Calculated properties

With DFT-PBE, we obtain for monoclinic Bi3O4Cl (space group C2/c, monoclinic) a volume of 19.9 Å³/atom. In experiments on it, the volume is 18.66 Å³/atom (293 K, diffraction).

With r2SCAN+D4, we obtain for rocksalt strontium telluride a volume of 37.3 Å³/atom.

With DFT-HSE06, we obtain for α-magnesium antimonide a volume of 26.1 Å³/atom. As measured, it has a volume of 26.18 Å³/atom (diffraction).

Calculations on B19 PtTi with HSEsol yield a volume of 15.0 Å³/atom. Measurements on PtTi (Pm-3m) find a volume of 16.26 Å³/atom (diffraction).

Calculations on tetragonal LaCuOTe (lanthanum copper oxytelluride) (space group P4/nmm, tetragonal) with HSEsol yield a volume of 19.8 Å³/atom.

With r2SCAN+D3, we obtain for CaC2-type lanthanum dicarbide a volume of 16.9 Å³/atom. As measured, it has a volume of 16.95 Å³/atom (diffraction).

Calculations on K2Mn(SO4)2·2H2O (space group P-1) with AM05 yield a volume of 12.3 Å³/atom. In the lab, K2Mn(SO4)2·2H2O (P-1) shows a volume of 11.94 Å³/atom (diffraction).

Calculations on cubic GaTiCo2 (space group Fm-3m, cubic) with vdW-DF3-opt2 yield a volume of 12.1 Å³/atom. As measured, it has a volume of 12.50 Å³/atom (diffraction).

With B3LYP, we obtain for γ-cuprous iodide a volume of 30.1 Å³/atom. Experimentally, it has a volume of 29.08 Å³/atom (diffraction).

With BLYP, we obtain for NiAs-type SnAu a volume of 26.1 Å³/atom. Measurements on SnAu (P63/mmc) find a volume of 22.35 Å³/atom (diffraction).

With r2SCAN+D3, we obtain for Ag (elemental silver) a volume of 16.9 Å³/atom. When Ag (Fm-3m) is measured, the volume is 17.06 Å³/atom (diffraction).

Calculations on B2 AlPd (space group Pm-3m, cubic) with PET-MAD (a learned potential that was trained on r2SCAN), at its own relaxed structure and not DFT's yield a volume of 14.2 Å³/atom.

With vdW-DF3-opt2, we obtain for tetragonal La10OSe14 (space group I41/acd, tetragonal) a volume of 26.4 Å³/atom. Experiment gives it a volume of 26.52 Å³/atom (153 K, diffraction).

Calculations on monoclinic Nb2CuTl3Se12 (space group P21/c, monoclinic) with DFT-PBE (remark: it relaxed far from the starting structure) yield a volume of 29.2 Å³/atom. Experiment gives it a volume of 26.09 Å³/atom (175 K, diffraction).

With MS2, we obtain for orthorhombic SnGaKSe4 (space group I222, orthorhombic) a volume of 31.8 Å³/atom.

With optB88-vdW, we obtain for orthorhombic LaTe3 (lanthanum tritelluride) (space group Cmcm, orthorhombic) a volume of 32.9 Å³/atom.